DFT results

- Zn$_6$MgS$_6$Se (R3m), pressure: 1.5 GPa: PET-OMat-S (machine-learned potential) cell volume per atom 20.6 Å³/atom
- Zn$_3$Ga$_2$RuLa$_3$ (P-62m): PET-OMat-S (machine-learned potential) cell volume per atom 22.3 Å³/atom
- Al$_8$Pt$_4$IrCo (C2/m): hybrid DFT (HSE06) cell volume per atom 14.8 Å³/atom
- PtCuNi (Imma), pressure: 4.5 GPa: EAM (force field) cell volume per atom 11.8 Å³/atom
- Sn$_3$Pb$_3$S$_2$Te$_4$ (P4mm): DFT (LDA) cell volume per atom 29.6 Å³/atom
- Al$_4$Ru$_5$Nb (P4/mmm): DFT (r2SCAN) cell volume per atom 13.8 Å³/atom
- TiAu4 (I4/m): HSEsol cell volume per atom 16.4 Å³/atom
- ScCr2Ge2 (I4/mmm): PET-OMat-S (machine-learned potential) cell volume per atom 15.9 Å³/atom
- Pb$_2$Al$_6$Mn (P-62m): DFT (r2SCAN) cell volume per atom 19.8 Å³/atom
- InB$_2$N$_2$P (P3m1): PET-OMAD-S (machine-learned potential) cell volume per atom 11.0 Å³/atom
- Zn$_4$Cu$_3$Ag (P4/mmm), uniaxial strain ∥ [001]: -0.75%: DFT-PBEsol cell volume per atom 13.0 Å³/atom
- Ti2Pt2S6TeSe (P1): r2SCAN+D3(BJ) cell volume per atom 20.2 Å³/atom
- CuAg$_2$AsS$_4$ (Ama2): MACE-MPA-0 (machine-learned potential) cell volume per atom 21.5 Å³/atom
- α-WB (I41/amd): DFT (r2SCAN) cell volume per atom 10.3 Å³/atom [experiment: volume 10.27 Å³/atom (diffraction)]
- C$_{16}$H$_{12}$N$_2$O$_8$PtS$_4$ (P-1), pressure: 6 GPa: r2SCAN+D3(BJ) cell volume per atom 9.2 Å³/atom [experiment: C16H12N2O8PtS4 (P-1) at ambient pressure: volume 11.49 Å³/atom (173 K, diffraction)]
- ordered IrRh$_2$Al$_{1.5}$Ga$_{1.5}$ (Pmmm): CHGNet 0.3.0 (machine-learned potential) cell volume per atom 13.9 Å³/atom
- AlCaGe (P-6m2): PET-OMAD-S (machine-learned potential) cell volume per atom 22.2 Å³/atom
- Ag$_2$Hg$_7$ (P-31m): DFT (r2SCAN) cell volume per atom 22.7 Å³/atom
- SrCsH$_3$ (Pm-3m): DFT-PBEsol cell volume per atom 22.1 Å³/atom
- PdF2 (Fm-3m): vdW-DF2 cell volume per atom 13.5 Å³/atom [experiment: PdF2 (P42/mnm): volume 13.64 Å³/atom (diffraction)]
- Ta3Mo5 (Imm2), at 8 GPa: r2SCAN+rVV10 cell volume per atom 15.8 Å³/atom
- InHg$_2$AgSe$_4$ (P1): PET-MAD-S 1.6 (machine-learned potential) cell volume per atom 28.8 Å³/atom
- NaCl-type KBr, uniaxial strain ∥ [111]: -1.5%: DFT (r2SCAN) cell volume per atom 35.6 Å³/atom [experiment: unstrained KBr (Fm-3m): volume 35.94 Å³/atom (diffraction)]
- ordered CaAl$_{0.5}$Ga$_{0.5}$N (P4mm): DFT-PBEsol cell volume per atom 15.6 Å³/atom